First-principles data

Q: What does PBEsol+DMFT give for CrN [I4/mmm] (-2% biaxial strain in the (110) plane)?
A: The largest long-lived d-shell local moment in the paramagnetic state is 2.709 μB and the largest equal-time local magnetic moment of any d shell is 2.948 μB.

Task: estimate the DFT (LDA) result for Cu3 Mo1 Se4 [P$\bar{4}$3m].
Answer: ν (Hill average) 0.299, polycrystalline P-wave velocity 3.273 km/s, speed of sound (shear waves, polycrystal) 1.751 km/s and elastic Debye temperature θ$_{D}$ 213.0 K

Q: What does r2SCAN+rVV10 give for Pt1 Sn2 Te6 [P$\bar{3}$m1]?
A: The calculated density is 7.436 g/cm3, the avg. NN distance r$_{NN}$ is 2.876 Å, the a is 4.117 Å and the ⟨d⟩ from the Te site to its 3 NNs is 2.879 Å.

Q: What does r2SCAN+D3(BJ) give for C$_{4}$H$_{5}$I$_{3}$O$_{3}$ [P$\bar{1}$] (under 6 GPa) (remark: doubtful)?
A: The hole effective mass m$_{h}$* harmonically averaged over directions is 1.722 m_0.

Task: estimate the AM05 result for Nb5 Ta4 [P$\bar{3}$m1].
Answer: average DOS within approximately ±0.2 eV of the Fermi level 1.403 states/eV per atom

Q: What does TASK give for Al1 Cr2 O6 Y1 [R3]?
A: The magnetic moment is 0.60 μB/atom.

Task: estimate the DFT (LDA) result for scheelite-type PbWO$_{4}$ [I4$_{1}$/a].
Answer: hole effective mass m$_{h}$* harmonically averaged over directions 1.512 m_0

Task: estimate the DFT-HSE06 result for Ga4Al3NP6 [R3m].
Answer: calculated smallest direct gap 1.222 eV

Task: estimate the DFT-HSE06 result for Ag1 Se1 [I4/m].
Answer: average DOS within approximately ±0.2 eV of the Fermi level 0.276 states/eV per atom

Q: What does DFT-HSE06 give for N2 Sc4 Te3 [Pnma] (+1.5% axial strain in the [100] direction)?
A: The a is 6.923 Å, the cell parameter along the b axis is 11.17 Å, the lattice parameter c is 10.55 Å, the calculated density is 4.807 g/cm3, the avg. NN distance r$_{NN}$ is 2.336 Å and the shortest Sc nearest-neighbour distance is 2.015 Å.

Task: estimate the DFT-r2SCAN result for GaBr2I [P63/mmc] (remark: doubtful: it relaxed to a cell whose proportions differ from the given one's by over 8%).
Answer: hole effective mass m$_{h}$* harmonically averaged over directions 1.084 m_0, elastic stiffness constant C$_{11}$ 9.67 GPa, elastic stiffness constant C$_{12}$ 7.48 GPa, elastic stiffness constant C$_{13}$ 16.95 GPa and elastic stiffness constant C$_{33}$ 46.34 GPa

Task: estimate the DFT-r2SCAN result for Ba1 Pd1 Sb1 [P6$_{3}$/mmc].
Answer: average volume per atom 30.2 Å3/atom

Q: What does PET-OMAD-S (machine-learned potential) give for C2 Nb3 P2 Sc1 [P3m1] (ε = +1% along [1$\bar{1}$00], all other strain components zero)?
A: The strain-induced change in total energy is 1.286 meV atom⁻¹ and the uniaxial stress σ (positive in tension) is 3.033 GPa.

When unstrained CaTiO3 (Pnma) is measured, the band gap is 3.4 eV (single crystal).
Q: What does CAM-B3LYP give for tetragonal CaTiO$_{3}$ (-0.75% axial strain in the [110] direction)?
A: The calculated electronic band gap is 6.91 eV.

Task: estimate the SevenNet-l3i5 (machine-learned potential) result for Cr1 Sn12 [Im$\bar{3}$].
Answer: heat of formation 0.11 eV atom⁻¹

Task: estimate the MACE-MPA-0 (machine-learned potential) result for NbPdAg [I4mm].
Answer: lowest ω$_{opt}$(Γ) (< 0 if imaginary) 147.7 1/cm

Task: estimate the PBEsol+DMFT result for C1 Hf2 Mn2 Si2 [I4/mmm].
Answer: largest long-lived d-shell local moment in the paramagnetic state 0.775 μB, largest equal-time local magnetic moment of any d shell 2.000 μB and effective mass enhancement 1.932

Task: estimate the PET-OMat-S (machine-learned potential) result for Rb1 Se2 Ti1 [C2/c].
Answer: B$_{0}$ 12 GPa

Task: estimate the r2SCAN+D3(BJ) result for C20H16Br2 [P-1] (+1.5% biaxial strain in the (001) plane, other dimensions held) (remark: doubtful).
Answer: hole effective mass m$_{h}$* harmonically averaged over directions 5.851 m_0

Task: estimate the DFT-r2SCAN result for W3CrO12 [Cm] (at 20 GPa) (remark: doubtful).
Answer: effective mass of electrons 1.35 m_0

Q: What does DD-RSH-CAM give for Cs2 H6 Pd1 [Fm$\bar{3}$m] (lattice parameters set to Rb$_{2}$PdH$_{6}$ values)?
A: The calculated electronic band gap is 5.74 eV.

Task: estimate the DFT-HSE06 result for Cd3 Mg1 S1 Se3 [P3m1] (-4.5% biaxial strain parallel to (0001)).
Answer: calculated electronic band gap 1.82 eV

Task: estimate the DFT-r2SCAN result for Ti2CrRu [Fm-3m].
Answer: heat of formation -0.39 eV atom⁻¹

Q: What does DFT (LDA) give for Bi1 Sc1 [Pm$\bar{3}$m] (remark: doubtful)?
A: The Fermi velocity averaged over the Fermi surface is 3.021 10⁵ m/s.